First-principles data

Calculations on RbBaCl3 (space group R-3, rhombohedral) with DFT (r2SCAN) yield a net magnetic moment μ of 0.00 μ_B/atom. With DFT-PBE, we obtain for Zr (space group Pm-3n, cubic) a formation energy per atom of 0.14 eV per atom. Calculations on LaOs2P2 (space group I4/mmm) with DFT-PBE yield a formation energy per atom of -0.78 eV per atom. With DFT (r2SCAN), we obtain for Ba2RhNbO6 (space group Cmcm, orthorhombic) an energy relative to competing phases of 50 meV per atom. Calculations on K2Na8O5 (space group I4/mmm, tetragonal) with DFT-PBE yield an atomic volume of 15.6 Å³/atom. With the learned potential PET-OMATPES, at its own relaxed structure and not DFT's, we obtain for Ca2CoNi3 (space group R-3m, rhombohedral) a V_0 (MLIP-relaxed structure) of 15.35 Å³/atom, a MLIP formation energy (MLIP-relaxed structures) of -0.053 eV per atom and a formation energy with respect to competing phases, with relaxations and energies from the same ML interatomic potential of 46 meV per atom. With the RPA on formation and cohesion (on PBEsol's orbitals), we obtain for rhombohedral BaTiO3 (remark: from hcp Ti) a formation energy in the random phase approximation of -3.33 eV per atom. Experiment gives BaTiO3 (P4mm) a formation enthalpy of -1660 kJ/mol (298 K, Barin's thermochemical tables). With DFT-PBE, we obtain for GdRh3Si2 (space group P6/mmm, hexagonal) a formation energy per atom of -1.02 eV per atom. Calculations on CaGa2Se4 (space group Cccm, orthorhombic) with r2SCAN+rVV10 yield an atomic volume of 24.9 Å³/atom. As measured, CaGa2Se4 (Fddd) has a volume of 25.00 Å³/atom (diffraction). Calculations on Ca2Hf7O16 (space group R-3, rhombohedral) with DFT (r2SCAN) yield a net magnetic moment μ of 0.00 μ_B/atom. With DFT-PBEsol, we obtain for KNi2P2 (space group I4/mmm) (compare: structure) a V_PBEsol of 17.86 Å³/atom and an energy of formation ΔE_f (GGA-PBEsol) of -0.522 eV per atom. With DFT-PBE, we obtain for Re3S2I3Br2 (space group P-1, triclinic) a net magnetic moment μ of 0.00 μ_B/atom. Calculations on K4BeP2 (space group R-3m, rhombohedral) (gap: HSE06, wavelength: 589, thickness: 500) with r2SCAN with independent particles and HSE06's gap, at long wavelengths yield a zero-frequency IPA refractive index n(0) of 2.11 and a static birefringence Δn (IPA) of 0.305. Calculations on TlCuFe2Te4 (space group Fmm2, orthorhombic) with r2SCAN+rVV10 yield a maximum altermagnetic spin splitting of 0.30 eV, a mean altermagnetic band splitting of 0.055 eV and an energy by which the lowest altermagnetic ordering is favored over its best non-AM competitor of 3.2 meV per magnetic atom. With r2SCAN+rVV10, we obtain for HgPt2I6 (space group P2_1/c, monoclinic) (ISPIN = 1) a computed E_gap of 1.63 eV. Calculations on Be7Se4S3 (space group C2, monoclinic) with HSEsol yield a computed minimum direct band gap of 3.77 eV, a ρ of 3.62 g/cm3 and an energy relative to competing phases of 10 meV per atom.